Computed values

Q: What does r²SCAN give for KNi2Si (Pmmn)?
A: The volume per atom is 20.0 Å3/atom.

Q: What does r²SCAN+rVV10 give for Ag2AsSe3 (Imm2)?
A: The net magnetic moment μ is 0.00 Bohr magnetons per atom.

Task: estimate the DD-RSH-CAM, as a correction to r²SCAN+rVV10 result for the (010) Cs2Ag2ZrTe4 surface (C222, No. 21).
Answer: E_vac − E_VBM (DD-RSH-CAM) 2.89 eV and EA (DD-RSH-CAM) 0.66 eV

As measured, PbTiO3 (macedonite, tetragonal perovskite, P4mm) has a density of 7.82 g/cm³.
Task: estimate the r²SCAN result for cubic PbTiO3 (Pm-3m).
Answer: density ρ 8.26 g cm⁻³, formation energy with respect to competing phases 30 meV atom⁻¹ and cohesive energy per atom 5.72 eV atom⁻¹

Task: estimate the r²SCAN result for Nb4AlGeC2 (P-6m2, No. 187).
Answer: modulus of elasticity in shear 106 GPa and elastic modulus (E) 269 GPa

Task: estimate the r²SCAN+rVV10 result for the (100) Zn3BeTe4 surface (P-43m, No. 215).
Answer: surface energy 0.63 J/m^2

Q: What does r²SCAN, with faces that a learned potential relaxed and DFT didn't give for Gd3MgRu2 (P4/mmm)?
A: The E_form of a 5 nm particle from MLFF-relaxed slabs not re-relaxed in DFT is -0.006 eV atom⁻¹.

As measured, EuMnO3 (Pnma) has a volume of 11.67 Å³/atom (diffraction).
Q: What does r²SCAN give for EuMnO3 (Pnma)?
A: The volume per atom is 11.2 Å3/atom.

Task: estimate the r²SCAN result for a dilute P solute in TiGe (Pnma).
Answer: ΔH_sol(P) -0.72 eV, dissolution energy of phosphorus at saturation 0.59 eV and lattice volume change per dissolved phosphorus atom -3.8 Å³

Task: estimate the r²SCAN+rVV10 result for PdTe5 (P2/m, No. 10).
Answer: density ρ 7.22 g cm⁻³, formation energy with respect to competing phases 29 meV atom⁻¹, cohesive energy per atom 2.95 eV atom⁻¹ and DOS at the Fermi level 0.38 per eV per atom

Task: estimate the r²SCAN result for Ir3Ge4 (Pnma, No. 62).
Answer: calculated energy gap 0.00 eV

Q: What does DD-RSH-CAM with spin-orbit coupling give for Mg2NbN3 (C2/c, No. 15)?
A: The offset of the lowest direct gap above the band gap calculated with DD-RSH-CAM is 0.74 eV.

Task: estimate the r²SCAN+rVV10 result for the (120) ordered MgTe0.75Se0.25 surface (Pmn21, No. 31).
Answer: surface energy 0.47 J/m^2

Task: estimate the r²SCAN+rVV10 result for Sc3ZrN4 (Cmmm, No. 65).
Answer: volume per atom 11.5 Å3/atom

Q: What does r²SCAN+rVV10 give for AgAl3As2Te2 (C2, No. 5)?
A: The volume per atom is 26.2 Å3/atom.

Task: estimate the the study of a defect (r²SCAN, against HSE06's band edges) result for Co on Si's site in delta′-SrSiO3 (P21/c).
Answer: ΔHf of the defect at EF = E_VBM + Eg/2 in its most favorable growth limit 0.48 eV

Q: What does r²SCAN give for the (40-1) surface of Ba3Cu4Sb4 (C2/m)?
A: The work function φ is 2.89 eV.

Q: What does r²SCAN+rVV10 give for MgZn2Se3 (Imm2, No. 44)?
A: The density ρ is 4.60 g cm⁻³, the formation energy with respect to competing phases is 20 meV atom⁻¹ and the cohesive energy per atom is 3.24 eV atom⁻¹.

Measurements on TeSeO4 (Cc) find a density of 4.927 g/cm³ (X-ray diffraction).
Q: What does r²SCAN+rVV10 give for TeSeO4 (Cc, No. 9)?
A: The density ρ is 4.94 g cm⁻³, the formation energy with respect to competing phases is -5 meV atom⁻¹ and the cohesive energy per atom is 3.70 eV atom⁻¹.

Q: What does r²SCAN give for MgRuGe (P4/nmm, No. 129)?
A: The net magnetic moment μ is 0.00 Bohr magnetons per atom.

Task: estimate the r²SCAN result for Ba2SrSeO6 (Fm-3m, No. 225).
Answer: formation energy from the elements -2.32 eV atom⁻¹

Q: What does HSEsol give for Cs7BaPd4I24 (Fmm2)?
A: The density ρ is 5.26 g cm⁻³ and the formation energy with respect to competing phases is 29 meV atom⁻¹.

Q: What does r²SCAN give for Ba2S3 (I41md, No. 109)?
A: The bulk modulus B0 is 37 GPa.

Task: estimate the HSE06 result for AgMg2GaSe4 (I-42m, No. 121).
Answer: formation energy from the elements -1.00 eV atom⁻¹